{"compound": "niobium pentoxide (Nb2O5)", "space_group": "Pmma", "system": "-2% biaxial strain parallel to (001)", "method": "HSE06 hybrid DFT", "theoretical smallest direct gap [eV]": 3.486, "experiment": "unstrained Nb2O5 (orthorhombic T-phase, Pbam): band gap = 3.42 eV (powder, UV-vis spectroscopy)"}
{"compound": "InGa7Te2Se6", "space_group": "P3m1", "method": "BLYP+D3(BJ)", "remark": "doubtful: the gap is so narrow that the bands may be crossed or inverted", "theoretical smallest direct gap [eV]": 0.043}
{"compound": "Rb2MgCdF6", "space_group": "Fm-3m", "system": "-2% biaxial strain in the (001) plane", "method": "HLE16", "theoretical smallest direct gap [eV]": 7.230}
{"compound": "Sr2CaZr3O9", "space_group": "Pm", "method": "DFT (PBEsol)", "theoretical smallest direct gap [eV]": 3.861}
{"compound": "TlOBr", "space_group": "Pmmn", "method": "CAM-B3LYP", "theoretical smallest direct gap [eV]": 4.295}
{"compound": "Ag2YGaGeO6", "space_group": "C2", "method": "HSE06 hybrid DFT", "theoretical smallest direct gap [eV]": 2.866, "median energy of the optical transitions [eV]": 9.328}
{"compound": "tetragonal SrZrO3", "space_group": "I4/mcm", "system": "at 3 GPa", "method": "DD-r2SCANH", "theoretical smallest direct gap [eV]": 6.178}
{"compound": "Mg3TeSe2", "space_group": "Immm", "system": "+2% biaxial strain parallel to (010), zero out-of-plane strain", "method": "HSE06 hybrid DFT", "theoretical smallest direct gap [eV]": 1.451, "hole mass (harmonic mean over directions) [m_e]": 0.503, "energy relative to the unstrained cell [meV/atom]": 7.417, "mean in-plane stress, positive in tension [GPa]": 2.586}